Simulation summary

- α-lithium gallate [R-3m]: GGA-PBEsol mean atomic volume 8.9 Å³/atom [lab value: LiGaO2 (Pna21): volume 10.75 Å³/atom (diffraction)]